First-principles data

| Formula | Symmetry | System | lab value | Method | Remark | Result |
|---|---|---|---|---|---|---|
| BiPb3K3O6 | No. 146 | - | - | r2SCAN meta-GGA | - | volume per atom 23.5 Å3/atom |
| GaInTe5 | No. 82 | - | - | r2SCAN, of the electrons alone, at long wavelengths | - | birefringence 0.620; n 3.570 |
| Zn2BaGeSi | No. 107 | - | - | r2SCAN meta-GGA | - | r2SCAN resistivity of a square wire of width 8 nm at 300 K 60.8 μΩ·cm |
| MgCaAs | No. 129 | - | - | r2SCAN meta-GGA | - | net magnetization 0.33 μB per atom |
| BiRbB2O6 | No. 40 | - | - | r2SCAN, of the electrons alone, at long wavelengths | - | n 1.873; birefringence 0.123 |
| HfSiSe | P4/nmm | - | - | r2SCAN meta-GGA | - | net magnetization 0.00 μB per atom |
| YB3O6 | No. 15 | - | - | r2SCAN+rVV10 | - | theoretical density 3.81 g/cm³; E_compound − E_competing phases 6 meV per atom; crystal binding energy relative to isolated atoms 7.05 eV/atom |
| UBaO2F4 | No. 12 | - | - | an independent-particle absorption spectrum (r2SCAN, shifted to HSE06's gap) | - | high-frequency dielectric constant ε_∞ in the independent-particle approximation 2.73; Abbe no. 59.4; spread of the absorption onset energy E_onset between polarisations 0.35 eV; calculated optical absorption edge minus bandgap 1.26 eV |
| K6HCl3 | No. 160 | - | - | r2SCAN+rVV10 | - | net magnetization 0.00 μB per atom |
| Y4Nb3O12(AsO4) | P2 | - | - | r2SCAN+rVV10 | - | formation energy -3.31 eV/atom |
| CsGeI2Br | No. 7 | - | - | r2SCAN+rVV10 | - | volume per atom 39.6 Å3/atom |
| Sr2MgB2O6 | No. 12 | - | optical gap = 7.21 eV (single crystal, UV cut-off edge in transmission) | HSE06 hybrid DFT | - | calculated minimum direct band gap 6.52 eV |
| GaSr2GeN | No. 11 | - | - | r2SCAN meta-GGA | - | CBM effective mass 0.56 m_0 |
| Mg2SiO4 | I-42d | - | Mg2SiO4 (Pnma): formation enthalpy = -2174 kJ/mol (298 K) | HSE06 hybrid DFT | - | formation energy -2.88 eV/atom |
| LiI3 | P42/m | - | - | r2SCAN, averaged at 300 K | - | mean hole effective mass m_h* 1.78 m_0 |
| Ru2BaSb2 | No. 139 | - | - | r2SCAN meta-GGA | - | unscreened plasma frequency ω_p from the r²SCAN functional 3.07 eV; r2SCAN resistivity of a square wire of width 8 nm at 300 K 42.0 μΩ·cm; phonon-limited electrical resistivity at 77 K from the Ziman formula 6.89 μΩ·cm; temperature coefficient of the phonon-limited resistivity at 300 K in r2SCAN 0.347 % per K; Drude momentum relaxation time at T = 300 K calculated with r²SCAN 15.5 fs; r2SCAN electrical resistivity anisotropy ratio (max/min) 1.79 |
| In2CdY | No. 123 | - | - | r2SCAN meta-GGA | - | net magnetization 0.00 μB per atom |
| Li3PS4 | No. 8 | - | - | r2SCAN meta-GGA | - | optical dielectric constant 3.97; lowest zone-center optical phonon frequency 99 cm⁻¹; max. Gamma-point phonon frequency (incl. LO/TO splitting) 581 cm⁻¹; mean wavenumber of the polar vibrational modes 212 cm⁻¹ |
| RhZr6Te2 | No. 189 | - | - | r2SCAN meta-GGA | - | formation energy -0.73 eV/atom |
| RuHg3 | Pm-3m | - | - | r2SCAN meta-GGA | - | formation energy 0.41 eV/atom |
| YPo | No. 225 | - | - | r2SCAN meta-GGA | - | net magnetization 0.00 μB per atom |
| Cs3AsO4 | No. 121 | gap: HSE06, wavelength: 589, thickness: 500 | - | an independent-particle absorption spectrum (r2SCAN, shifted to HSE06's gap) | - | Abbe no. 46.5 |
| CrP2 | No. 12 | - | - | r2SCAN meta-GGA | - | maximum phonon frequency ω_max at the Gamma point (no NAC) 516 cm⁻¹; min. optical phonon freq. 242 cm⁻¹; RMS phonon frequency 319 cm⁻¹ |
| In6Hg2Ba | No. 123 | - | - | r2SCAN+rVV10 | - | theoretical density 8.29 g/cm³; E_compound − E_competing phases 65 meV per atom; crystal binding energy relative to isolated atoms 2.41 eV/atom; N(E_F) 0.50 per eV per atom |
| In2Ga4O9 | P63/mcm | - | - | r2SCAN, averaged at 300 K | - | mean hole effective mass m_h* 3.12 m_0 |
| Pb4AsSe3 | No. 166 | - | - | r2SCAN meta-GGA | - | formation energy -0.47 eV/atom |
| SrGeF | No. 166 | - | - | r2SCAN meta-GGA | without LO-TO splitting | highest Γ-point phonon frequency 274 cm⁻¹ |
| MgNaPO4 | No. 82 | - | - | r2SCAN meta-GGA | - | formation energy -2.67 eV/atom |
| PtNb3 | No. 8 | - | - | r2SCAN meta-GGA | - | net magnetization 0.00 μB per atom |
| In3AlO6 | R3 | - | - | r2SCAN meta-GGA | - | volume per atom 11.5 Å3/atom |
| GaZn2Nb | No. 131 | - | - | r2SCAN meta-GGA | - | net magnetization 0.00 μB per atom |
| Rb2TeI6 | Fm-3m | - | - | r2SCAN+rVV10 | - | theoretical density 4.54 g/cm³; E_compound − E_competing phases 11 meV per atom; crystal binding energy relative to isolated atoms 2.31 eV/atom |